Crystal	Symmetry	System	experiment	Functional	Remark	Result
B11 TiAu	P4/nmm	-	-	the RPA on formation and cohesion (on r²SCAN's orbitals)	-	cohesive energy E_coh from ACFDT-RPA 4.38 eV/atom
calcium zinc oxysulfide	#186	gap: HSE06, wavelength: 589, thickness: 500	-	r²SCAN with independent particles and HSE06's gap, at 589 nm	-	n at 589 nm (for ħω < direct Eg) 2.15; birefringence Δn at 589 nm for a photon energy below the direct gap 0.113
protactinium(V) chloride	#15	(101̄) slab	-	r²SCAN+rVV10	-	surface energy σ 0.16 J m-2
Rh₄Zn₃As	#123	-	-	r²SCAN+rVV10	-	incompressibility 208 GPa
ZrRuZn₄	#63	(041) slab	-	DFT-r2SCAN	perhaps lowered by a distortion	surface energy σ 1.13 J m-2
Sr₂CuCrO₃S	#129	-	-	HSEsol	-	net magnetization 0.00 Bohr magnetons per atom
Ca₃CoMnO₆	#15	-	-	r²SCAN+U	-	net magnetization 0.00 Bohr magnetons per atom
Mg₂Ge₂SbP₃	#5	-	-	diffusion Monte Carlo on cohesion (with LDA's fixed nodes)	-	atomisation energy per atom calculated with diffusion QMC 3.24 eV/atom
orthorhombic perovskite strontium hafnium oxide	#62	-	SrHfO3 (Pnma): band gap 6.1 eV (film, spectroscopic ellipsometry)	DFT-HSE06	-	calculated direct band gap 5.86 eV
magnesium hexafluorostannate	#148	-	-	DFT-r2SCAN	-	average volume per atom 13.4 Å3/atom
Mn₃Pd₇	#12	(010) slab	-	DFT-r2SCAN	-	surface energy σ 1.70 J m-2
Sr₂(CN₂)Cl₂	#12	-	-	diffusion Monte Carlo on cohesion (with LDA's fixed nodes)	-	atomisation energy per atom calculated with diffusion QMC 5.17 eV/atom
CA2	#15	-	formation enthalpy -4004 kJ/mol (298 K)	the RPA on formation and cohesion (on r²SCAN's orbitals)	-	RPA formation energy -3.39 eV/atom; cohesive energy E_coh from ACFDT-RPA 6.03 eV/atom
TbAgGa₂	#62	-	-	DFT-r2SCAN	-	E_f -0.57 eV/atom
CdAlSbS	R3m	(01-18) surface	-	r²SCAN+rVV10	-	surface energy σ 0.68 J m-2
LiBeN	P21/c	-	-	diffusion Monte Carlo on cohesion (with LDA's fixed nodes)	-	atomisation energy per atom calculated with diffusion QMC 4.28 eV/atom
α-trisilicon tetranitride	-	-	bulk modulus 228.5 GPa (powder, 295 K, X-ray diffraction under static compression to 48 GPa)	DFT-r2SCAN	-	incompressibility 240 GPa
magnesium tin nitride	#26	-	-	DFT-r2SCAN	-	average volume per atom 13.9 Å3/atom
Ti₃C₂H	#164	-	-	PBEsol+DMFT at 600 K with a fixed double counting, paramagnetic	-	DMFT-calculated electronic gap of the paramagnet 0.0 eV; correlation-induced mass enhancement calculated with DMFT 1.15; DMFT-calculated electronic heat capacity coefficient per f.u. 14.2 mJ/(mol K²); largest instantaneous local magnetic moment along one axis from DMFT 1.57 Bohr magnetons; maximum persistent local magnetic moment along one axis in the paramagnetic state (DMFT) 0.15 Bohr magnetons
barium hexafluoroplatinate(IV)	#148	-	-	an optimally tuned hybrid with spin-orbit coupling	-	calculated energy gap 7.17 eV
Cu2B2Se3S	C2	-	-	DFT-r2SCAN	-	crystal density 5.37 g/cm³; E_compound − E_competing phases 43 meV/atom; E_coh 4.08 eV/atom
BiCu₃Ni₄O₁₂	#204	-	-	r²SCAN+DMFT at 600 K	-	magnetic-ion character at the poorer band edge in DMFT, set to 0 if gapless or if a wide band determines the gap 0.00 %
Li₃CuV₄O₁₂	#5	(111̄) slab	-	DFT-r2SCAN	perhaps lowered by a distortion	surface energy σ 0.55 J m-2
Ti2MnFe3	P63/mmc	-	-	DFT-r2SCAN	-	largest atom-resolved magnetic moment 2.87 Bohr magnetons; μ_0M_s 1.00 T; absolute spin polarisation at the Fermi level 32 %
CoAs2O6	P-31m	-	-	the RPA on the spins' coupling (on r²SCAN+U's orbitals)	-	energy of antiparallel relative to parallel spins in the random phase approximation -5 meV per magnetic atom
YIn₃Se₆	#146	-	-	HSE06, with r²SCAN's spin-orbit correction	-	calculated energy gap of the cell's light-absorbing material 1.00 eV
Li₂SO₄·H₂O	#4	-	formation enthalpy -414.8 kcal/mol for Li2SO4(H2O) (298 K)	r²SCAN+rVV10	-	E_f -1.78 eV/atom
Cu₂Al₂Te₃S	#5	-	-	DFT-HSE06	-	Heyd–Scuseria–Ernzerhof (HSE06) bulk modulus B 58 GPa; HSE06 shear modulus G 28 GPa; E (HSE06) 72 GPa
BaMgCrF₇	#14	-	-	r²SCAN+U	-	E_f -3.68 eV/atom
Sc₇Ni₂Te₂	#44	-	-	DFT-r2SCAN	-	G 39 GPa; Young's modulus (Y) 101 GPa
Zr4Co4Si7	I4/mmm	(310) surface, no spin	-	DFT-r2SCAN	-	surface energy σ 2.38 J m-2
ScFeAl	#38	-	-	DFT-r2SCAN	-	E_f -0.37 eV/atom